Simulation summary

AgCuAl in P3m1, No. 156, +2.4% strain along the [0001] axis, no transverse cell relaxation; DFT (PBE); near-Fermi-level density of states (DOS, window half-width ≈ 0.2 eV) 0.308 states/eV per atom; average Fermi velocity 9.345 10⁵ m/s
Hf₄TiC₅ in R-3m, No. 166; SCAN; near-Fermi-level density of states (DOS, window half-width ≈ 0.2 eV) 0.129 states/eV per atom
phosphorus, sheet; RPBE (remark: without LO-TO splitting); highest Γ-point phonon frequency 455 cm-1
ZrTi₃Si₄ in Pm, No. 6; DFT-LDA; atomic volume 14.9 Å³/atom
zincblende copper(I) iodide; PBE+D3(BJ); relative energy E_rel (reference: R3m structure) -1.75 meV per atom
LiFeS2O8 in C2/m, at 2 GPa; DFT (PBEsol); net spin moment 0.42 μB/atom
H-lanthanum borate in P2₁/m, No. 11, uniaxial strain ε = +1% along [001]; DFT (PBE); hole eff. mass (directional harmonic avg.) 1.436 mₑ; E_strain 0.217 meV per atom; uniaxial stress (tension positive) 0.719 GPa
ZrTi3O8 in Cm, -3% biaxial strain in the (100) plane; revPBE; calculated electronic band gap 2.94 eV
HfSnSiGeO8 in I-4m2; DFT (PBE); conduction-band effective mass 0.39 mₑ
half-Heusler LuNiSb, (111) in-plane biaxial strain of +3.6%; DFT-LDA; atomic volume 19.9 Å³/atom [observed: unstrained LuNiSb (F-43m): volume 20.04 Å³/atom (diffraction)]
SnGeSSe in Pm, No. 6, (001) in-plane biaxial strain of +3%; DFT-LDA; hole eff. mass (directional harmonic avg.) 0.625 mₑ
Ni₂PI in Cm, No. 8, (001) in-plane biaxial strain of +2.4%; PBE+SOC; near-Fermi-level density of states (DOS, window half-width ≈ 0.2 eV) 0.703 states/eV per atom